According to PBE+D3, InB5N4P2 (P3m1) (on the lattice of GaB5N4P2) has a near-Fermi-level density of states (DOS, window half-width ≈ 0.4 eV) of 0.297 states/eV per atom.

According to PBEsol+SOC, rock salt lanthanum monophosphide (+3% (001) biaxial strain) (remark: doubtful) has a near-Fermi-level density of states (DOS, window half-width ≈ 0.2 eV) of 0.101 states/eV per atom.

At the r²SCAN level, tetragonal KLaHfZrO6 (I-4) shows a hole effective mass (harmonic mean over directions) of 1.331 m_e.

At the revTPSS level, SrNbO2Se (P4/mmm) (at 15 GPa) (remark: doubtful) shows a near-Fermi-level density of states (DOS, window half-width ≈ 0.2 eV) of 0.257 states/eV per atom.

According to rVV10, tetragonal MgGeO2 (P4/nmm) has a ΔEf of -1.85 eV atom⁻¹.

According to HSE06@PBE, NaLiY2Se4 (Cm) (on the lattice of NaLiY2S4) has a computed Eg^dir of 2.116 eV.

According to HSE06, tetragonal aluminum orthoniobate (P-4m2) has a computed band gap of 3.68 eV.

Experiment gives NiBr2 (hexagonal) a density of 5.098 g/cm³. At the rev-vdW-DF2 level, tetragonal nickelous bromide (P4_2/mnm) (remark: doubtful) shows a ρ of 5.544 g cm⁻³, a ⟨dNN⟩ of 2.434 angstrom, a cell length a of 5.996 angstrom, a lattice constant c of 3.641 angstrom and an average distance from the Ni site to its 4 nearest neighbors of 2.434 angstrom.

When Nb2O5 (C2/c) is measured, the volume is 11.91 Å³/atom (diffraction). At the PBE level, tetragonal diniobium pentoxide (I4/mmm) shows an atomic volume of 19.0 Å³ per atom.

At the LDA level, MoTi3V2N6 (Pmm2) shows a ΔEf of -1.87 eV atom⁻¹.

According to GW (G0W0 from PBE), monoclinic HfSi3O8 (C2/m) has a computed Eg^dir of 5.574 eV.

At the SevenNet-0 (machine-learned potential) level, orthorhombic Nb2CN (Imm2) (+1% (001) biaxial strain) shows an atomic volume of 11.7 Å³ per atom.

According to PET-OMat-S (machine-learned potential), hexagonal Mo3TlTe3 (P6_3/m) (uniaxial [11-20] strain of -1.5%) has a strain energy per atom of 0.551 meV atom⁻¹ and a σ_uniaxial (tensile > 0) of -0.459 GPa.

According to optB88-vdW, rhombohedral Zr3Mo2N5 (R-3m) (-1% (0001) biaxial strain) has a near-Fermi-level density of states (DOS, window half-width ≈ 0.2 eV) of 0.467 states/eV per atom.

At the PBE level, OsRuAs4 (P2/m) (-0.75% uniaxial strain along [001]) shows an atomic volume of 17.2 Å³ per atom.

Experiment gives YTaO4 (C2/c) at ambient pressure a band gap of 5.0 eV (transmittance). According to PBE0@PBE, M'-yttrium orthotantalate (P = 2.5 GPa) has a computed Eg^dir of 7.039 eV.

At the PBE level, monoclinic Ag3Cu2NiSn2 (Pm) ((001) biaxial strain, ε∥ = +4.5%, ε⊥ = 0) shows a computed band gap of 0.00 eV.

In the lab, unstrained LaAlO3 (R-3c) shows a band gap of 5.6 eV (single crystal, optical measurement). At the GW (G0W0 from PBE) level, cubic lanthanum aluminium oxide (Pm-3m) (uniaxial [110] strain of +1%) shows a computed Eg^dir of 4.808 eV.

Experiment gives HfTiO4 (orthorhombic, Pbcn) an optical gap of 3.42 eV (nanostructure, nanocrystalline sputtered film, allowed indirect transition, optical transmission). According to B3LYP, monoclinic hafnium titanate (C2) has a computed band gap of 4.29 eV.

At the PBE level, a sheet of HfZrSe2Te2 shows a cell length a of 3.877 angstrom, a b-axis lattice constant of 6.711 angstrom, a ⟨dNN⟩ of 2.755 angstrom and a height difference Δz between the highest and lowest atoms of 3.365 angstrom.

According to PBE, NiFe (R-3m) (+0.5% biaxial strain in the (0001) plane) (remark: doubtful) has a strain energy per atom of 0.538 meV atom⁻¹.

At the optB88-vdW level, rhombohedral In2GaAlO6 (R3) (uniaxial [0001] strain of -1%) shows a hole effective mass (harmonic mean over directions) of 1.742 m_e.

At the RPBE level, YRu2Si2 (I4/mmm) (at 8 GPa) shows a computed band gap of 0.00 eV.

According to PET-MAD-S 1.6 (machine-learned potential), trigonal KTlBr2 (P-3m1) has an atomic volume of 37.0 Å³ per atom.